DFT results

We ran PET-OMAD-S (machine-learned potential) on AlInAsN [Pmm2, no. 25] (under biaxial strain of -1.5% in the (001) plane) (remark: doubtful: it relaxed to a cell whose proportions differ from the given one's by over 8%) and found that its E_strained − E_unstrained is 2.888 meV per atom and its average in-plane normal stress (+ tensile, − compressive) is -1.670 GPa. We ran PBE0@PBE on wurtzite GaN [P63mc] (+2.4% biaxial strain in the (11-20) plane, other dimensions held) and found that its computed E_gap is 3.08 eV. In experiments on unstrained GaN (2H, P63mc), the band gap is 3.4 eV. When Hg₂La [P6/mmm, no. 191] (under biaxial strain of -1% in the (0001) plane) is calculated with PET-OMat-S (machine-learned potential), the wavenumber of the lowest-lying optical phonon at the Brillouin zone centre (negative if imaginary) is 33.41 cm⁻¹. When rock-salt BaO [Fm3̄m, no. 225] is calculated with PBE+SOC, the electron effective mass is 0.51 m_0. Measurements on BaO (phase not stated) find an electron mass of 0.59 m_e (600 K, Hall mobility). When TiZrPb₂O₆ [Amm2, no. 38] (+2% [010] uniaxial strain) is calculated with PBE, the computed Eg (direct) is 2.332 eV. When CoFeGeSi [P2₁, no. 4] is calculated with PBE, the cell volume per atom is 11.8 A^3/atom. When HgCdS₂ [P4̄m2, no. 115] is calculated with r2SCAN, the elastic stiffness coefficient c33 is 70.18 GPa, the elastic stiffness coefficient c44 is 23.55 GPa, the Hill-averaged Poisson ratio is 0.379, the polycrystalline longitudinal sound velocity is 3.647 km s⁻¹, the isotropic aggregate VS is 1.611 km s⁻¹ and the θD from the mean sound velocity is 183.2 K. We ran PBEsol on sulvanite-type NbCu₃S₄ and found that its density ρ is 4.289 g/cm^3, its ⟨dNN⟩ is 2.316 angstrom, its lattice parameter along the a axis is 5.422 angstrom and its average nearest-neighbor distance at the 4-coordinate Nb site is 2.305 angstrom. Experiment gives it a = 5.5 Å (294 K, diffraction). We ran PBEsol on InMgSn₂ [Fm3̄m, no. 225] (remark: doubtful) and found that its D(E) averaged from about 0.2 eV below to about 0.2 eV above EF is 0.516 states/eV per atom and its Fermi velocity averaged over the Fermi surface is 8.558 10⁵ m/s. We ran r²SCAN+rVV10 on PtTiS₂Se₂ [C2/m, no. 12] (remark: doubtful: it includes the strain energy of another functional's geometry) and found that its E_f is -0.88 eV atom⁻¹. When C [R3̄, no. 148] is calculated with AM05, the cell volume per atom is 5.5 A^3/atom. As measured, C (Fd-3m) has a volume of 5.67 Å³/atom (diffraction). When TiMoN2 [P-3m1] (at 15 GPa) is calculated with PET-MAD-S 1.6 (machine-learned potential), the cell volume per atom is 9.4 A^3/atom. When GaBiSe₂Te [Cm, no. 8] is calculated with rev-vdW-DF2, the cell volume per atom is 30.1 A^3/atom. We ran MACE-MPA-0 (machine-learned potential) on RbAu3PI [P3m1] (+3% shear strain between [11-20] and [0001]) and found that its E_strained − E_unstrained is 0.259 meV per atom and its stress in shear is 0.078 GPa. We ran PET-MAD-S 1.6 (machine-learned potential) on WTeS₆ [P4/mmm, no. 123] and found that its E_f is 0.40 eV atom⁻¹. When CoFeLu₂C₂ [Pmmm, no. 47] (under biaxial strain of +1.2% in the (100) plane) is calculated with PET-OMat-S (machine-learned potential), the cell volume per atom is 14.6 A^3/atom. We ran PET-OMat-S (machine-learned potential) on ScBi₂LaO₆ [R3, no. 146] (remark: without LO-TO splitting) and found that its highest-frequency Γ mode without LO–TO splitting is 555 cm⁻¹. When MoW₃O₁₂ [Cmmm, no. 65] is calculated with LDA, the maximum distance from W to its first-shell neighbors is 1.901 angstrom. When BeBrCl [Ima2, no. 46] (-2% [001] uniaxial strain) is calculated with PET-OMat-S+D3(BJ) (machine-learned potential), the cell volume per atom is 24.1 A^3/atom. We ran PBEsol on Ta₃CN₂ [Amm2, no. 38] (+1.6% [100] uniaxial strain) and found that its E_strained − E_unstrained is 5.537 meV per atom and its uniaxial stress (+ tensile, − compressive) is 9.741 GPa. We ran PBE+U on InCo₈O₁₃ [R3̄, no. 148] and found that its cell volume per atom is 11.0 A^3/atom. We ran SCAN on GaAlP2 [P3m1] and found that its cell volume per atom is 20.3 A^3/atom. We ran rigid-ion Morse (force field) on Zn₅Mg₂O₇ [R3m, no. 160] and found that its modulus of rigidity (Hill average) is 35.48 GPa, its Hill-averaged Young's modulus is 98.25 GPa, its elastic stiffness coefficient c11 is 212.4 GPa, its elastic stiffness coefficient c12 is 115.7 GPa, its elastic stiffness coefficient c13 is 98.16 GPa and its elastic stiffness coefficient c33 is 229.7 GPa. When Al₄PAs₂Sb [P3m1, no. 156] is calculated with PBEsol, the elastic stiffness coefficient c13 is 35.20 GPa, the elastic stiffness coefficient c33 is 142.1 GPa, the elastic stiffness coefficient c44 is 28.69 GPa, the Hill-averaged Poisson ratio is 0.278, the Vickers hardness (empirical model) is 5.433 GPa and the polycrystalline longitudinal sound velocity is 5.698 km s⁻¹. When Mn2Pt3Ni3 [P4mm] is calculated with PET-OMat-S (machine-learned potential), the E_f is -0.25 eV atom⁻¹. When PtNiW₂ [Pmm2, no. 25] is calculated with PBEsol, the D(E) averaged from about 0.2 eV below to about 0.2 eV above EF is 0.705 states/eV per atom and the Fermi velocity averaged over the Fermi surface is 3.724 10⁵ m/s. When Ca2Mn2N [P4/mmm] (+1% biaxial strain in the (001) plane, other dimensions held) is calculated with PBEsol (remark: doubtful: differences from other cells or methods may come from unequal k-meshes, smearings or other settings), the largest local magnetic moment (spin contribution) is 3.884 μB. We ran WC on MgGeN₂ [R3m, no. 160] and found that its wavenumber of the lowest-lying optical phonon at the Brillouin zone centre (negative if imaginary) is 146.4 cm⁻¹. We ran PBE+SOC on alpha-HgS and found that its computed E_gap is 1.04 eV. Experimentally, HgS (P3121) has a band gap of 2.0 eV (hexagonal, 300 K). We ran vdW-DF-cx on 2H-ZnSe (under biaxial strain of +2% in the (0001) plane) (remark: without LO-TO splitting) and found that its highest-frequency Γ mode without LO–TO splitting is 218 cm⁻¹. When unstrained ZnSe (zinc blende, F-43m) is measured, the highest zone-centre phonon is 205 cm⁻¹ (powder, 300 K, Raman scattering). When PtIrSi₂ [Pmn2₁, no. 31] is calculated with r²SCAN+SOC (remark: doubtful: it includes the strain energy of another functional's geometry), the E_f is -0.75 eV atom⁻¹. We ran vdW-DF-cx on PdCo [C2/m, no. 12] (under biaxial strain of +1% in the (100) plane) and found that its magnetic moment is 1.09 μB per atom. As measured, unstrained PdCo (alloy, Fm-3m) has a saturation moment per atom of 1.165 μB (magnetic induction).